Computed values

As measured, unstrained SrRuO3 (orthorhombic, Pnma) has a density of 6.484 g/cm³. Calculations on SRO (space group Imma, orthorhombic) (ε<sub>biax</sub> = -0.75% in the (001) plane) with DFT (PBE) yield a unit-cell edge length a of 5.526 angstrom, a b-axis length of 7.817 angstrom, a unit-cell parameter c of 5.697 angstrom, a mass density of 6.389 g/cm3, a mean nearest-neighbour distance of 2.095 angstrom and a minimum first-shell distance around Ru of 1.994 angstrom.
With DFT (r2SCAN), we obtain for ordered Si<sub>0.5</sub>Sn<sub>0.5</sub> (space group Cm, monoclinic) (-0.75% [010] uniaxial strain) a unit-cell edge length a of 14.04 angstrom, a b-axis length of 4.177 angstrom, a unit-cell parameter c of 6.036 angstrom, a mass density of 4.558 g/cm3, a mean nearest-neighbour distance of 2.489 angstrom and a minimum first-shell distance around Sn of 2.591 angstrom.
Experimentally, F4MnNa (P21/c) has a = 5.736, b = 4.892, c = 5.748 Å (single crystal, single-crystal X-ray diffraction, on the paper's own axes). With DFT (PBE), we obtain for F<sub>4</sub>MnNa (space group P2<sub>1</sub>/c, monoclinic) (ε<sub>biax</sub> = +2% in the (001) plane) a unit-cell edge length a of 5.938 angstrom, a b-axis length of 5.098 angstrom, a unit-cell parameter c of 5.824 angstrom, a mass density of 3.066 g/cm3, a mean nearest-neighbour distance of 1.942 angstrom and a minimum first-shell distance around Mn of 1.851 angstrom.
With DFT (r2SCAN), we obtain for Na<sub>4</sub>PtRuSb<sub>4</sub> (space group C2/m, monoclinic) a unit-cell edge length a of 14.19 angstrom, a b-axis length of 6.243 angstrom, a unit-cell parameter c of 5.717 angstrom, a mass density of 5.747 g/cm3, a mean nearest-neighbour distance of 2.835 angstrom and an angle β between the conventional lattice vectors a and c of 93.23 degrees.
With DFT (PBEsol), we obtain for ordered In<sub>0.75</sub>Al<sub>0.25</sub>P<sub>0.5</sub>As<sub>0.5</sub> (space group Cm, monoclinic) a unit-cell edge length a of 13.74 angstrom, a b-axis length of 4.146 angstrom, a unit-cell parameter c of 7.197 angstrom, a mass density of 4.797 g/cm3, a mean nearest-neighbour distance of 2.485 angstrom and an angle β between the conventional lattice vectors a and c of 100.1 degrees.
With DFT (PBEsol), we obtain for AlLa<sub>2</sub>O<sub>6</sub>Ru (space group I4/m, tetragonal) (ε<sub>biax</sub> = +0.5% in the (001) plane) a unit-cell edge length a of 5.444 angstrom, a unit-cell parameter c of 7.785 angstrom, a mass density of 7.223 g/cm3, a mean nearest-neighbour distance of 2.019 angstrom, a minimum first-shell distance around Al of 1.882 angstrom and a longest Al bond length in the first coordination shell of 1.895 angstrom.
Calculations on a sheet of Sn2SSe with DFT (PBE) yield a unit-cell edge length a of 4.240 angstrom, a mean nearest-neighbour distance of 2.647 angstrom, a thickness t measured between outermost atomic centres of 2.755 angstrom, a minimum first-shell distance around S of 2.588 angstrom and a longest S bond length in the first coordination shell of 2.588 angstrom.
With DFT (PBEsol), we obtain for ordered Si<sub>2.5</sub>Ge<sub>0.5</sub>N<sub>4</sub> (space group Pm, monoclinic) (ε<sub>biax</sub> = -2.4% in the (100) plane) a unit-cell edge length a of 7.739 angstrom, a b-axis length of 2.869 angstrom, a unit-cell parameter c of 7.516 angstrom, a mass density of 3.690 g/cm3, a mean nearest-neighbour distance of 1.726 angstrom and a minimum first-shell distance around Ge of 1.775 angstrom.
With PBE+D3(BJ), we obtain for MoSe<sub>4</sub>Ta (space group P-3m1, trigonal) a unit-cell edge length a of 3.352 angstrom, a unit-cell parameter c of 25.33 angstrom, a mass density of 7.987 g/cm3 and a mean nearest-neighbour distance of 2.561 angstrom.
Calculations on N<sub>2</sub>TaV (space group P3m1, trigonal) (ε<sub>biax</sub> = -2% in the (0001) plane) with DFT (PBE) yield a unit-cell edge length a of 3.033 angstrom, a unit-cell parameter c of 5.856 angstrom, a mass density of 9.255 g/cm3, a mean nearest-neighbour distance of 1.903 angstrom, a minimum first-shell distance around Ta of 2.012 angstrom and a longest Ta bond length in the first coordination shell of 2.122 angstrom.
Calculations on AgFeO<sub>4</sub>P (space group P2<sub>1</sub>/c, monoclinic) with PBE+U yield a unit-cell edge length a of 5.317 angstrom, a b-axis length of 10.80 angstrom, a unit-cell parameter c of 8.943 angstrom and an angle β between the conventional lattice vectors a and c of 124.3 degrees.
Experimentally, Si3N4 (cubic spinel, Fd-3m) at ambient pressure has a density of 4 g/cm³ (X-ray density, X-ray diffraction). Experimentally, Si3N4 (γ, Fd-3m) at ambient pressure has a = 7.8 Å (powder, X-ray diffraction). With DFT (PBE), we obtain for gamma-silicon nitride (at a pressure of 16 GPa) a unit-cell edge length a of 7.683 angstrom, a mass density of 4.109 g/cm3, a mean nearest-neighbour distance of 1.790 angstrom, a minimum first-shell distance around N of 1.759 angstrom, a longest N bond length in the first coordination shell of 1.867 angstrom and a volume strain ε<sub>V</sub> of -4.795 %.
Calculations on MoSeTe (space group Pm, monoclinic) (+1.5% [001] uniaxial strain) with rev-vdW-DF2 yield a unit-cell edge length a of 5.905 angstrom, a b-axis length of 3.414 angstrom, a unit-cell parameter c of 13.86 angstrom, a mass density of 7.192 g/cm3, a mean nearest-neighbour distance of 2.606 angstrom and a minimum first-shell distance around Se of 2.538 angstrom.
With DFT (r2SCAN), we obtain for BiLi<sub>6</sub>Sb (space group R-3m, rhombohedral) a unit-cell edge length a of 4.671 angstrom, a unit-cell parameter c of 22.88 angstrom, a mass density of 4.290 g/cm3 and a longest Li bond length in the first coordination shell of 2.901 angstrom.
Calculations on AlInO<sub>3</sub> (space group R-3c, rhombohedral) with DFT (r2SCAN) yield a unit-cell edge length a of 5.172 angstrom, a unit-cell parameter c of 12.84 angstrom, a mass density of 6.357 g/cm3 and a mean nearest-neighbour distance of 1.940 angstrom.
With DFT (PBEsol), we obtain for ordered In<sub>0.5</sub>Al<sub>0.5</sub>N (space group Pmn2<sub>1</sub>, orthorhombic) a unit-cell edge length a of 3.296 angstrom, a b-axis length of 5.844 angstrom, a unit-cell parameter c of 5.289 angstrom, a mass density of 5.536 g/cm3, a mean nearest-neighbour distance of 1.948 angstrom and a shortest interatomic distance involving In of 2.117 angstrom.